{"formula": "TaVCo₂", "sg": "P4/mmm, #123", "xc": "PBEsol", "density [g/cm³]": 11.59, "mean distance to the nearest neighbour [Å]": 2.473, "lattice constant a [Å]": 2.788, "lattice constant c [Å]": 6.448, "mean distance from the Co site to its 13 nearest neighbours [Å]": 2.638}
{"formula": "BaAl₂ZrO₆", "sg": "P4/mmm, #123", "xc": "LDA (VWN)", "calculated smallest direct gap [eV]": 2.111}
{"formula": "A-type yttrium oxide", "case": "ε_biax = +1% in the (101̄0) plane", "xc": "PBEsol", "calculated smallest direct gap [eV]": 4.460, "experiment": "unstrained Y2O3 (Ia-3): band gap 5.6 eV (approximate value)"}
{"formula": "Cd₃SeTe₂", "sg": "P3m1, #156", "xc": "r2SCAN", "calculated smallest direct gap [eV]": 0.714}
{"formula": "PdNi₃GeSi₃", "sg": "Pm, #6", "case": "pressure: 12 GPa", "xc": "PET-OMat-S (machine-learned potential)", "volume [Å³ per atom]": 12.4}
{"formula": "Ca₂TaPbO₆", "sg": "P4/mmm, #123", "case": "pressure: 2.5 GPa", "xc": "r2SCAN+rVV10", "density of states within about 0.2 eV of the Fermi level [states/eV per atom]": 0.051}
{"formula": "Mo₄Re", "sg": "C2/m, #12", "case": "ε_biax = +1% in the (001) plane", "xc": "PBE", "calculated band gap [eV]": 0.00}
{"formula": "Na4CuFeF8", "sg": "I4/mcm", "xc": "r2SCAN", "largest spin moment on one atom [μB]": 3.780}
{"formula": "TaWTe₄", "case": "sheet", "xc": "r2SCAN", "work function [eV]": 5.00}
{"formula": "PtCoSi4", "sg": "P4/mmm", "xc": "SevenNet-l3i5 (machine-learned potential)", "energy of formation [eV per atom]": -0.50}
{"formula": "NbWC2", "sg": "Pmm2", "xc": "PBE", "volume [Å³ per atom]": 11.1}
{"formula": "ordered GaP₀.₅Sb₀.₅", "sg": "P4̄m2, #115", "case": "in the unit cell of In₂PSb", "xc": "PBEsol", "mean distance to the nearest neighbour [Å]": 2.643, "mean distance from the Ga site to its 4 nearest neighbours [Å]": 2.684}
{"formula": "TiTaRu₂", "sg": "P4/mmm, #123", "case": "pressure: 4 GPa", "xc": "PBEsol", "remark": "without LO-TO splitting", "top optical phonon [cm⁻¹]": 282}
{"formula": "CoPtGeSi", "sg": "Pmn2₁, #31", "xc": "AM05", "density of states within about 0.2 eV of the Fermi level [states/eV per atom]": 0.235}
{"formula": "Cd₅Hg₂SeTe₆", "sg": "Imm2, #44", "xc": "Stillinger-Weber (force field)", "shear modulus (Hill average) [GPa]": 19.25, "Young's modulus (Hill average) [GPa]": 50.38, "Poisson's ratio (Hill average)": 0.308, "longitudinal speed of sound in a polycrystal [km/s]": 3.267, "transverse speed of sound in a polycrystal [km/s]": 1.720, "elastic Debye temperature [K]": 178.6}
{"formula": "ordered CdSe₀.₅Te₀.₅", "sg": "P4̄m2, #115", "xc": "PBE", "volume [Å³ per atom]": 33.1}
{"formula": "copper cobalt tin sulfide", "sg": "Fmm2, #42", "case": "+1% uniaxial strain parallel to [001]", "xc": "PBE", "volume [Å³ per atom]": 20.1, "experiment": "unstrained Cu2CoSnS4 (I-42m): volume 19.63 Å³/atom (diffraction)"}
{"formula": "Na₂Mn₃PdO₆", "sg": "P1̄, #2", "xc": "PBE+U", "net moment [μB per atom]": 0.75}
{"formula": "Pt5Pd3Si8", "sg": "Pm", "xc": "PET-OMAD-S (machine-learned potential)", "lowest optical phonon at the zone centre (negative if imaginary) [cm⁻¹]": 35.99}
{"formula": "LaYAu₂Bi₄", "sg": "P4mm, #99", "xc": "PET-OMat-S (machine-learned potential)", "shear modulus (Hill average) [GPa]": 17.76, "Young's modulus (Hill average) [GPa]": 48.19, "elastic constant C11 [GPa]": 81.54, "elastic constant C12 [GPa]": 41.30, "elastic constant C13 [GPa]": 47.37, "elastic constant C33 [GPa]": 71.03}
{"formula": "ordered GaAs₀.₈Sb₀.₂", "sg": "R3m, #160", "case": "+2.4% uniaxial strain parallel to [0001]", "xc": "PET-OMat-S (machine-learned potential)", "energy relative to the unstrained cell [meV/atom]": 4.555, "uniaxial stress, positive in tension [GPa]": 2.430}
{"formula": "NaBiTe₂", "sg": "R3̄m, #166", "xc": "PBE", "density [g/cm³]": 6.008, "mean distance to the nearest neighbour [Å]": 3.201, "lattice constant a [Å]": 4.511, "lattice constant c [Å]": 22.93, "mean distance from the Na site to its 6 nearest neighbours [Å]": 3.290}
{"formula": "indium antimonide-I", "case": "-2% uniaxial strain parallel to [001]", "xc": "PET-OMat-S (machine-learned potential)", "volume [Å³ per atom]": 36.3, "experiment": "unstrained InSb (F-43m): volume 34.12 Å³/atom (diffraction)"}
{"formula": "W₂MoSi₆", "sg": "C222, #21", "case": "ε_biax = -1.2% in the (010) plane", "xc": "PET-OMat-S (machine-learned potential)", "energy relative to the unstrained cell [meV/atom]": 5.782, "mean in-plane stress, positive in tension [GPa]": -5.718}
{"formula": "Ag₅Cu₂Al₅", "sg": "P3m1, #156", "case": "[11̄00], [112̄0] shear strain component = +1.5%", "xc": "rev-vdW-DF2", "mean distance to the nearest neighbour [Å]": 2.730, "shortest distance from Cu to its first shell of neighbours [Å]": 2.536, "longest distance from Cu to its first shell of neighbours [Å]": 2.879}
{"formula": "Ga2Al2SbAs3", "sg": "Cm", "case": "+0.75% biaxial strain in the (010) plane", "xc": "GFN1-xTB (tight binding)", "energy relative to the unstrained cell [meV/atom]": 0.943, "mean in-plane stress, positive in tension [GPa]": 0.840}
{"formula": "Fe₃Pt₅", "sg": "Pm, #6", "xc": "MACE-MPA-0 (machine-learned potential)", "energy of formation [eV per atom]": -0.13}
{"formula": "Zn₂CdWO₆", "sg": "Imm2, #44", "xc": "SevenNet-0 (machine-learned potential)", "lowest optical phonon at the zone centre (negative if imaginary) [cm⁻¹]": -133.6}
{"formula": "AuAlS₂", "sg": "P3̄m1, #164", "xc": "PBEsol", "remark": "without LO-TO splitting", "top optical phonon [cm⁻¹]": 382}
{"formula": "PtFeCo", "sg": "I4mm, #107", "xc": "PBE", "remark": "doubtful", "lattice constant c [Å]": 10.14}
{"formula": "AgNO3", "sg": "R-3c", "xc": "r2SCAN", "volume [Å³ per atom]": 13.1, "experiment": "AgNO3 (Pbca): volume 12.97 Å³/atom (diffraction)"}
{"formula": "cubic strontium titanate", "sg": "Pm3̄m, #221", "case": "ε_biax = -3.6% in the (110) plane", "xc": "rigid-ion Morse (force field)", "energy relative to the unstrained cell [meV/atom]": 37.63, "mean in-plane stress, positive in tension [GPa]": -14.65}